Simulation summary

crystal	symmetry	system	experiment	method	remark	calculated band-gap energy [eV]
orthorhombic C1 Ir1 Mg1 Mn1 Ru1	No. 47	-	-	HSE06	not the ground state	0.00
hexagonal In5 Pd1 Y3	No. 189	-1.5% uniaxial strain along [1-100]	-	r2SCAN+SOC	-	0.00
monoclinic As2 Bi1 Ca4 Mg2 Sb1	No. 8	-	-	PBE0	-	2.26
Ga2AlN3	P3m1	+1% biaxial strain in the (0001) plane	Ga2AlN3 (alloy, P63mc): band gap = 4.09 eV (film, photoluminescence peak)	PBE0	-	4.45
cubic platinum difluoride (PtF2)	No. 205	-	-	HSE12s	-	0.00
tetragonal Au6 Mg1 Ta1	No. 123	-	-	HSE06	-	0.00
tetragonal germanium disulfide (GeS2)	No. 137	-	GeS2 (amorphous): optical gap = 3.15 eV	HSE06+D3(BJ)	-	2.46
hexagonal Cu1 Ni1 Si1 Sr1	No. 186	-	-	r2SCAN+rVV10	-	0.00